PBEsol predicts that B5PAsSb3 (R3m) ((10-10) biaxial strain, ε = -0.75%) has an energy relative to the unstrained cell of 1.649 meV/atom and a mean in-plane stress, positive in tension of -2.274 GPa.
MACE-MPA-0 (machine-learned potential) predicts that D022 NbGa3 has a volume of 15.8 Å³/atom. As measured, it has a volume of 15.65 Å³/atom (293 K, diffraction).
mBEEF predicts that FeIr2Rh (I-4m2) has a net magnetic moment of 0.87 μB/atom.
LDA predicts that wurtzite AlN (P63mc) (-2.4% biaxial strain in the (11-20) plane) has a volume of 9.8 Å³/atom. Experiment gives unstrained AlN (P63mc) a volume of 10.43 Å³/atom (diffraction).
rVV10 predicts that alpha-SnSe (Pnma) has a lowest optical phonon at the zone centre (negative if imaginary) of 23.85 cm⁻¹.
HISS predicts that LuCo2Ge2 (Fmmm) has a calculated band gap of 0.00 eV.
LDA gives AlB2As2Sb (Imm2) a volume of 17.5 Å³/atom.
optB88-vdW gives LaNi2As2 (Fmmm) a density of states within about 0.4 eV of the Fermi level of 0.585 states/eV per atom.
PBEsol+D3(BJ) predicts that InGa2N3 (I-4m2) (uniaxial strain ε = +1.5% along [001]) has a calculated band gap of 0.66 eV.
r2SCAN-L gives HfTi3Si2C6 (P3m1) ((0001) biaxial strain, ε = -1.5%) an energy relative to the unstrained cell of 6.244 meV/atom and a mean in-plane stress, positive in tension of -5.185 GPa.
PET-MAD-S 1.6 (machine-learned potential) predicts that Cu2HgPbS4 (I-42m) has a formation energy of -0.31 eV/atom.
r²SCAN predicts that Be2CdHgTe4 (I-4) (remark: doubtful) has a mean electron effective mass of 0.19 m_e.
HISS+SOC predicts that Sn3Si5GeC3 (Cm) (-1.5% biaxial strain in the (001) plane) has a calculated band gap of 0.70 eV.
PET-OMat-S (machine-learned potential) gives ZrTiNbN3 (P312) a shear modulus (Hill average) of 122.1 GPa, a Young's modulus (Hill average) of 314.6 GPa, an elastic constant C11 of 386.2 GPa, an elastic constant C12 of 126.6 GPa, an elastic constant C13 of 191.5 GPa and an elastic constant C33 of 478.2 GPa.
vdW-DF-C09 gives K2YBiTe4 (P2/m) a formation energy of -1.08 eV/atom.
OFR2 gives VNi (P21/m) (uniaxial strain ε = +1.6% along [010]) a volume of 11.6 Å³/atom.